rhombohedral perovskite LaCuO3, uniaxial strain ε = -1.2% along [11-20]; HSE06 hybrid DFT (remark: doubtful: the cells may differ in a second way, such as a distortion that only some of them made, so their differences needn't come from the stated change); calculated band gap: 0.54 eV
K2InBiI4Br2 (No. 1); DD-r2SCANH; calculated band gap: 2.53 eV
Ta2Nb3VC6 (P3m1); DFT (PBEsol); calculated band gap: 0.00 eV
AuCdGaTe3 (P1); HSE06 hybrid DFT; calculated band gap: 0.24 eV
Sr2AsPS6 (No. 146); HSE06+D3(BJ); calculated band gap: 3.50 eV
MoPt4 (I4/m), -0.5% biaxial strain in the (001) plane; HSE06 hybrid DFT; calculated band gap: 0.00 eV
B4NP2As (No. 160); r2SCAN meta-GGA; calculated band gap: 0.21 eV
ZrCo2BSi (No. 107); HSE06 hybrid DFT; calculated band gap: 0.00 eV
ZnTiIrGa (F-43m), on the lattice of MgTiIrGa; PBEsol+DMFT; calculated band gap: 0.27 eV
tantalum pentoxide (No. 65), sheared by +1.2% between the [100] and [010] axes; HISS+SOC; calculated band gap: 4.37 eV; vs measured: Ta2O5 (phase not stated): band gap 4.0 eV (n-type)
CsCaBrCl2 (No. 127); r2SCAN meta-GGA; calculated band gap: 5.75 eV
Ca2Mg2PAsI2 (No. 10); HSE06 hybrid DFT; calculated band gap: 1.63 eV
TaW3Nb2 (Cmm2), on the lattice of TaW3Mo2; PBEsol+DMFT; calculated band gap: 0.00 eV
Al2PBi (No. 122); PBEsol+D3(BJ); calculated band gap: 0.80 eV
MgBe2SeS2 (Cc), -2.4% uniaxial strain along [001]; r2SCAN+D4; calculated band gap: 3.11 eV
Sc3Zn (I4/mmm); HSE06 hybrid DFT (remark: doubtful: it relaxed to a cell whose proportions differ from the given one's by over 8%); calculated band gap: 0.00 eV
Zr5TaSi4 (No. 83); vdW-DF3-opt1; calculated band gap: 0.00 eV
KNbS2 (No. 194); HSE06 hybrid DFT; calculated band gap: 1.30 eV
MgZn5O6 (No. 164), external pressure of 12 GPa; vdW-DF-cx; calculated band gap: 1.68 eV
ordered MgS0.6Se0.4 (No. 119); rMS-RPBEl; calculated band gap: 3.46 eV
Ba3Bi2O8 (R-3m); DSH+SOC; calculated band gap: 4.34 eV
In2S (Cmcm), -4.5% biaxial strain in the (001) plane; HSE12s; calculated band gap: 0.00 eV
YInO3 (Pnma), at 1.5 GPa; HISS+SOC; calculated band gap: 5.41 eV; vs measured: YInO3 (P63cm) at ambient pressure: band gap 3.8 eV (powder, diffuse reflectance edge)
HfRuAl2 (F-43m), on the lattice of TiRuAl2; r2SCAN meta-GGA; calculated band gap: 0.44 eV